Computed values

Within SG4, YTeO (space group Cmce) is found to have a volume of 20.1 Å³ per atom. Within hybrid DFT (HSE06), BeAg2GeTe3Se (space group P1) (+3% equibiaxial strain in (001), other strain components zero) is found to have a lowest optical phonon at the zone centre (negative if imaginary) of 30.66 cm⁻¹. Within DFT (r2SCAN), CdZnSeTe (space group I2_12_12_1) (pressurized to 8 GPa) (remark: without LO-TO splitting) is found to have a highest zone-center phonon frequency of 249 cm⁻¹. Within HISS+SOC, ordered HgS0.25Se0.75 (space group P3m1) (remark: doubtful: the gap is so narrow that the bands may be crossed or inverted) is found to have a calculated smallest direct gap of 0.124 eV. Within DFT (PBEsol), TiAuAl (space group P-62m) is found to have a density of states within about 0.2 eV of the Fermi level of 0.969 states/eV per atom, a shear modulus (Hill average) of 51.82 GPa, a Young's modulus (Hill average) of 138.6 GPa, an elastic constant C11 of 222.1 GPa, an elastic constant C12 of 120.0 GPa and an elastic constant C13 of 119.7 GPa. Within DFT-LDA, CsTiO6Cl (space group P312) is found to have a volume of 14.7 Å³ per atom. ScIrCoIn (space group F-43m) was studied in hybrid DFT (HSE06), where its bulk modulus equals 170 GPa. CsRbLi2HfSe4 (space group P2) was studied in optB86b-vdW (remark: doubtful: it includes the strain energy of another functional's geometry), where its formation energy equals -1.36 eV per atom. BaIr2Sb2 (space group I4/mmm) was studied in DFT (r2SCAN), where its density of states within about 0.2 eV of the Fermi level equals 0.514 states/eV per atom, its Drude plasma energy (mean over directions) equals 3.888 eV, its Drude plasma energy (in the basal plane) equals 3.693 eV, its Drude plasma energy (along c) equals 4.252 eV, its resistivity times mean free path, ρλ (mean over directions) equals 17.99 10⁻¹⁶ Ω m² and its resistivity times mean free path, ρλ (in the basal plane) equals 19.90 10⁻¹⁶ Ω m². Ti6PdPb (space group Pm-3) was studied in WC (remark: doubtful: the average over energy may be far from the value at the Fermi level itself, and can even change the other way), where its density of states within about 0.2 eV of the Fermi level equals 1.090 states/eV per atom. Within PET-OMat-S (machine-learned potential), TaCoRh (space group C2/m) (-1.5% equibiaxial strain in (001), other strain components zero) (remark: without LO-TO splitting) is found to have a highest zone-center phonon frequency of 251 cm⁻¹. HfTa3Rh4 (space group Cm) (+1.6% biaxial strain in the (001) plane) was studied in hybrid DFT (HSE06), where its calculated band gap equals 0.00 eV. Within MACE-MPA-0 (machine-learned potential), MgAg2SnSSe3 (space group Cm) is found to have a volume of 27.4 Å³ per atom. AgSnGaF6 (space group P312) (pressurized to 20 GPa) was studied in DD-r2SCANH, where its calculated smallest direct gap equals 3.905 eV. ordered Al0.25Ga0.75Y (space group P4/mmm) was studied in DFT (r2SCAN), where its volume equals 22.9 Å³ per atom. MgO (space group P6_3mc) was studied in PET-OMat-S (machine-learned potential) (remark: without LO-TO splitting), where its highest zone-center phonon frequency equals 652 cm⁻¹. In the lab, MgO (rocksalt, Fm-3m) shows a highest zone-centre phonon of 396 cm⁻¹ (single crystal, 300 K, infrared spectroscopic ellipsometry). Within DFT (PBEsol), PbCdSn2Te4 (space group C2/m) is found to have a lowest optical phonon at the zone centre (negative if imaginary) of 40.89 cm⁻¹. Within optB88-vdW, SnTe (space group R-3m) is found to have a lowest optical phonon at the zone centre (negative if imaginary) of 38.27 cm⁻¹. Cs3Au2I (space group Immm) was studied in MN12-SX, where its calculated band gap equals 2.77 eV. Sr3Ca3Pt3Ag2Au (space group C2) was studied in DFT (r2SCAN), where its lattice constant a equals 9.972 Å, its lattice constant b equals 11.19 Å, its lattice constant c equals 6.138 Å, its density equals 7.276 g/cm³, its mean distance to the nearest neighbour equals 2.955 Å and its β of the conventional cell equals 113.0 °. LaAlB2O6 (space group R-3) was studied in r2SCAN+D3(BJ)-ATM, where its volume equals 10.5 Å³ per atom. Within r2SCAN+D3(BJ), CsRbAlInO4 (space group P2/m) (remark: without LO-TO splitting) is found to have a highest zone-center phonon frequency of 547 cm⁻¹. Within r2SCAN+SOC, Nb2Ru2CN2 (space group Imm2) is found to have a calculated band gap of 0.00 eV. ordered ZnTe0.5S0.5 (space group P1) was studied in r2SCAN+D3(BJ), where its calculated band gap equals 1.69 eV. Measurements on ZnTe0.5S0.5 (alloy) find a band gap of 2.36 eV. Within DFT (PBEsol), CsNa2BiBr6 (space group R3) (remark: without LO-TO splitting) is found to have a highest zone-center phonon frequency of 167 cm⁻¹. Sb2Se2BrCl (space group Cm) was studied in rVV10, where its volume equals 29.7 Å³ per atom. Within hybrid DFT (HSE06), Cd3Sn2ZnO6 (space group C2) is found to have a volume of 17.1 Å³ per atom. TaGaP (space group P4/nmm) was studied in DFT (r2SCAN), where its density equals 9.839 g/cm³, its mean distance to the nearest neighbour equals 2.551 Å, its lattice constant a equals 3.464 Å, its lattice constant c equals 7.923 Å and its mean distance from the Ga site to its 8 nearest neighbours equals 2.627 Å. BaAuSi (space group Pmma) was studied in DFT-LDA (remark: doubtful), where its density of states within about 0.2 eV of the Fermi level equals 0.427 states/eV per atom. Within DFT (r2SCAN), LiSnNO (space group R3m) is found to have a calculated smallest direct gap of 1.361 eV. Within PET-MAD-S 1.6 (machine-learned potential), Ba2Au4ZnGaIn2 (space group C222) is found to have a bulk modulus of 62 GPa. VNi5 (space group Cmmm) was studied in DFT (PBEsol), where its bulk modulus equals 238 GPa.